DFT results

[r2SCAN] Fe2Pd5Pt2 (space group Cm): bulk modulus K = 195 GPa
[HSE06] RhTaO4 (space group I41md): heat of formation = -2.11 eV atom⁻¹
[r2SCAN+rVV10] tetragonal CsRh2In2 (space group P4/nmm): modulus of rigidity (G) = 17 GPa, elastic modulus (E) = 40 GPa
[optB86b-vdW] tetragonal KMgAs (space group P4/nmm): heat of formation = -0.75 eV atom⁻¹
[r2SCAN] orthorhombic GeIr2O6 (space group Pmma): modulus of rigidity (G) = 113 GPa, elastic modulus (E) = 298 GPa
[PBEsol] monoclinic TlSr2NbO6 (space group P21/c): mean atomic volume = 13.8 A^3/atom
[r2SCAN] Sc4Hf2C4NBr (space group P-3m1): mean atomic volume = 13.9 A^3/atom
[HSE06] trigonal GaSiAsO6 (space group P312): computed minimum direct band gap = 4.68 eV, computed band gap with SOC = 4.63 eV
[r2SCAN] tetragonal NaFe10Co12Bi2 (space group P4/mmm) (remark: the magnetic order is undecided): net magnetization = 1.99 μB per atom
[r2SCAN] orthorhombic ThRu (space group Cmcm): computed energy band gap = 0.00 eV
[r2SCAN+rVV10] trigonal Mg(OH)F (magnesium hydroxyfluoride) (space group P-3m1) (remark: or more): mh* along the heaviest direction = 50 m_0
[r2SCAN] hexagonal Y2CoSi (space group P63/mmc), H_i: binding energy of an extra hydrogen atom to the host lattice = 1.08 eV, change in cell volume induced by one extra hydrogen atom = -6.4 Å³, Δμ_tot of the cell upon incorporation of a single H atom = 0.56 μB
[r2SCAN] rhombohedral RbBa2Pt8 (space group R3m): mean atomic volume = 21.7 A^3/atom
[r2SCAN] cubic PbLa2S4 (space group Fd-3m), (111) face: adsorption energy of intact H2 (r²SCAN) = -0.14 eV
[r2SCAN] tetragonal Mg9Zn10SnTe20 (space group I-4): mean atomic volume = 31.6 A^3/atom
[r2SCAN+rVV10] tetragonal PbO (lead(II) oxide) (space group P4/n), (001) face: semilocal IP = 4.28 eV, electron affinity (semilocal DFT) = 2.63 eV
[a search for hops corrected in HSE06 (with a learned potential, which alone relaxed some or all structures)] Mn2SnO6 (space group P42/mnm) (remark: here with no correction for the supercell's size): O vacancy migration barrier along the lowest-energy path (HSE06) = 1.56 eV
[r2SCAN] rhombohedral MgTa2N4 (space group R-3): net magnetization = 0.00 μB per atom
[r2SCAN] triclinic PdHf4Zr3O16 (space group P1): modulus of rigidity (G) = 96 GPa, elastic modulus (E) = 250 GPa
[r2SCAN+U] tetragonal Ba5Y8Mn4O21 (space group I4/m): heat of formation = -3.28 eV atom⁻¹
[r2SCAN] rhombohedral Sr3V2O8 (strontium orthovanadate) (space group R-3): computed energy band gap = 4.13 eV [measured: Sr3V2O8 (R-3m): band gap 3.75 eV (powder, UV-vis diffuse reflectance)]
[HSE06] Ca(SCN)2 (space group C2/c): computed minimum direct band gap = 4.74 eV
[r2SCAN+rVV10] trigonal BaSiTeO6 (space group P312): D_calc = 5.19 g/cm^3, cohesive energy = 5.31 eV atom⁻¹
[r2SCAN+U, scaled to measurement] ilmenite-type MgSnO3 (space group R-3): photoluminescence (PL) emission energy of divalent manganese from r2SCAN with a Hubbard U correction = 1.91 eV
[HSE06] trigonal Sr3TiGe2O9 (space group P-3m1): mean atomic volume = 11.2 A^3/atom
[r2SCANh] monoclinic Ag10Ru(PO4)4F (space group C2) (remark: the magnetic order is undecided): maximum local magnetic moment = 1.79 μB, volume magnetization μ0M = 0.08 T
[r2SCAN] orthorhombic TaZn2P3 (space group Cmc21), (100) face: VBM depth below vacuum = 5.82 eV
[r2SCAN+rVV10] triclinic Na8Au2Te5Cl30 (space group P-1): net magnetization = 0.00 μB per atom
[r2SCAN] Th2N2Te (space group I4/mmm): D_calc = 9.26 g/cm^3, decomposition energy (negative if stable) = -365 meV atom⁻¹, cohesive energy = 6.81 eV atom⁻¹ [measured: density 9.44 g/cm³ (U2N2Sb type, X-ray density, X-ray diffraction)]
[r2SCAN] cubic BiCu3Te4 (space group P-43m): net magnetization = 0.00 μB per atom
[r2SCAN] KMn5Ge3 (space group I4/mmm) (remark: the magnetic order is undecided): maximum local magnetic moment = 3.81 μB, volume magnetization μ0M = 0.29 T, abs((N_↑ − N_↓)/(N_↑ + N_↓)) at EF = 3 %, energy of the lowest non-ferromagnetic order relative to the ferromagnetic state = -118 meV per magnetic atom
[r2SCAN] orthorhombic Sc3Ti3N5 (space group Pmmm): heat of formation = -1.89 eV atom⁻¹